Mg2ZrTiO6 (space group Pmm2) by MACE-MPA-0+D3(BJ) (machine-learned potential) (remark: without LO-TO splitting) => highest-frequency Γ mode without LO–TO splitting 836 cm-1
trigonal ordered Sn₀.₂₅Ge₀.₇₅ (space group P3m1, #156) by SevenNet-l3i5 (machine-learned potential) => formation energy from the elements 0.03 eV atom⁻¹
rhombohedral CuMgO₂ (space group R3̄m, #166) by MACE-MPA-0 (machine-learned potential) => formation energy from the elements -1.62 eV atom⁻¹
tetragonal ordered In₀.₆Al₀.₄P (space group I4̄m2, #119) by PBEsol => effective mass of electrons 0.16 m0
BiAgCl₄, 2D form, +1% uniaxial strain along a shortest lattice vector by LDA (remark: doubtful) => directionally averaged hole effective mass (harmonic mean) 1.276 m0
rhombohedral ordered Mg₀.₂₅Zn₀.₇₅O (space group R3m, #160), -1.5% biaxial strain in the (10-10) plane by PBE => effective mass of electrons 0.19 m0
tetragonal In₂FeNiSm (space group I4̄m2, #119) by MACE-MPA-0 (machine-learned potential) (remark: doubtful: it relaxed to a cell whose proportions differ from the given one's by over 8%) => volume 20.9 Å3/atom
tetragonal Al₃Pt (space group P4/mmm, #123) by PET-OMat-S (machine-learned potential) => volume 15.6 Å3/atom
anti-CdCl2-type Cs₂O, -2.25% biaxial strain in the (0001) plane by HSE06@PBE => computed Eg (direct) 2.950 eV; vs measured: unstrained Cs2O (R-3m): smallest direct gap = 2.2 eV (powder, 4.2 K, optical absorption)
triclinic VNbZnCdO₇ (space group P1, #1), -1% biaxial strain in the (001) plane by r²SCAN+rVV10 => computed bandgap energy 3.25 eV
hexagonal TiPBr (space group P6̄m2, #187), -0.75% biaxial strain in the (0001) plane by rVV10 => frequency of the lowest Γ-point optical mode (negative values denote imaginary frequencies) 10.89 cm-1
monoclinic Al₂GaYN₄ (space group C2/m, #12), -1% uniaxial strain along [100] by HSE06@PBE => computed Eg (direct) 3.234 eV
filled skutterudite Fe₄CeP₁₂ (space group Im3̄, #204) by LDA => volume 13.3 Å3/atom
rhombohedral ordered InP₀.₅As₀.₅ (space group R3m, #160) by GFN1-xTB (tight binding) => frequency of the lowest Γ-point optical mode (negative values denote imaginary frequencies) 28.84 cm-1
rhombohedral ordered Sc₀.₅In₀.₅N (space group R3̄m, #166), +1% biaxial strain in the (10-10) plane by PET-OMAD-S+D3(BJ) (machine-learned potential) => volume 11.7 Å3/atom
orthorhombic SnHfPb₂O₆ (space group Pmm2, #25) by PBE => effective mass of electrons 0.44 m0
Ruddlesden-Popper Fe₂Sr₃O₆ by PET-OMat-S (machine-learned potential) => volume 14.4 Å3/atom
monoclinic Ge₃Hf₃N₈ (space group Pm, #6) by PET-OMat-S (machine-learned potential) => frequency of the lowest Γ-point optical mode (negative values denote imaginary frequencies) -50.50 cm-1
montroydite (HgO) (space group Pnma) by HSE06 => computed bandgap energy 2.25 eV; vs measured: band gap = 1.9 eV (montroydite)
SiC (space group P3m1), +1.5% biaxial strain in the (0001) plane, other dimensions held by PBE+D3(BJ) => computed bandgap energy 1.74 eV; vs measured: unstrained SiC (4H, P63mc): band gap = 3.26 eV (indirect)
monoclinic VTi₂HfO₈ (space group P2, #3) by PBEsol => formation energy from the elements -3.01 eV atom⁻¹
w-BN (space group P63mc), +1.5% biaxial strain in the (10-10) plane, other dimensions held by PBEsol => average nearest-neighbour interatomic distance 1.564 Å, min. N–1NN distance 1.564 Å, distance from N to its farthest first-shell neighbor 1.599 Å
monoclinic Sn₆In₂AgAu (space group C2, #5) by r2SCAN (remark: doubtful: it includes the strain energy of another functional's geometry) => formation energy from the elements 0.03 eV atom⁻¹
tetragonal CuCdCeO₄ (space group I4mm, #107) by r2SCAN => a-axis lattice constant 3.875 Å, c-axis length 11.69 Å, crystal density 7.193 g/cm3, average nearest-neighbour interatomic distance 2.119 Å, min. Cu–1NN distance 1.941 Å, distance from Cu to its farthest first-shell neighbor 1.941 Å
Ba2SrTi3O9 (space group Cmmm), +1.6% uniaxial strain along [100] by PBEsol (remark: doubtful: the result may have an error that comes from the set-up or the analysis) => effective mass of electrons 0.57 m0
trigonal CoCr₂MnGe₂ (space group P3m1, #156) by PBEsol (remark: not the ground state) => magnetization M 0.70 μB per atom
InGa2P2As (space group P3m1) by PBEsol => effective mass of electrons 0.06 m0
cubic PbSiO₃ (space group Pm3̄m, #221) by vdW-DF2 => ν (Hill average) 0.259, polycrystalline longitudinal elastic wave velocity vl 6.147 km/s, polycrystalline shear wave velocity 3.505 km/s, θD from elastic constants 517.1 K
tetragonal SnInAu₂ (space group P4mm, #99), at 4 GPa by PBEsol => volume 20.7 Å3/atom
cubic GaN, +1.5% uniaxial strain along [111] by MACE-MPA-0 (machine-learned potential) => volume 11.8 Å3/atom; vs measured: unstrained GaN (P63mc): volume = 11.52 Å³/atom (diffraction)
trigonal ordered ZnS₀.₆₂₅Se₀.₃₇₅ (space group P3m1, #156), -1% uniaxial strain along [1-100] by r2SCAN => a-axis lattice constant 3.854 Å, c-axis length 25.47 Å, crystal density 4.631 g/cm3, average nearest-neighbour interatomic distance 2.354 Å, min. Se–1NN distance 2.408 Å, distance from Se to its farthest first-shell neighbor 2.457 Å
rhombohedral PbLi₈O₆ (space group R3̄, #148) by PBEsol => effective mass of electrons 0.66 m0